formula & space group & system & lab value & theory & remark & calculated widest band gap in the vicinity of the Fermi level [eV] & calculated E$_{LUMO}$ − E$_{HOMO}$ [eV] \\
\hline
K2SrTa2O7 & I4/mmm & - & band gap = 3.8 eV (powder, diffuse reflectance) & PBEsol & - & 2.034 & 2.034 \\
Al$_4$CN$_2$O & I$\bar{4}$2m & - & - & DD-RSH-CAM & - & 3.795 & 3.795 \\
GeSi3 & P-4m2 & In substituting for Ge (site 1 of 2), 1 in 12 & - & HSE06 & doubtful: the cell isn't fully relaxed & 0.511 & 0.000 \\
GeSe$_2$ & I$\bar{4}$2d & - & GeSe2 (amorphous): optical gap = 2.2 eV (optical absorption) & HSE06 & - & 2.659 & 2.659 \\
KZn4P3 & R-3m & - & - & CAM-B3LYP & - & 3.807 & 3.807 \\
strontium tungsten oxide Sr$_3$WO$_6$ & R$\bar{3}$ & Te dopant on a W site (site 1 of 2), 1 out of 4 & - & HSE06 & - & 4.764 & 4.764 \\
Na2TlAs & P21/m & neutral Na-on-Tl antisite, 32-atom cell & - & evGW@r²SCAN & - & 0.679 & 0.679 \\
Ba2OsH6 & Fm-3m & neutral Os vacancy, 36-atom cell & - & PBEsol & - & 1.920 & 0.000 \\
NaLiSiH$_6$ & P312 & - & - & r2SCAN & - & 2.840 & 2.840 \\
wolframite-type MgMoO$_4$ & - & Hf dopant on a Mo site, 1 out of 4 & MgMoO4 (C2/m): optical gap = 4.97 eV (the energy at which the edge's Urbach tails converge, from 100 to 500 K, by optical absorption, on a single crystal) & r²SCAN+rVV10 & - & 2.134 & 0.516 \\
Al$_2$NP & P3m1 & - & - & PBE0-1/3 & - & 1.853 & 1.853 \\
RbCl$_2$F & P4/mmm & - & - & HSE06 & - & 4.160 & 4.160 \\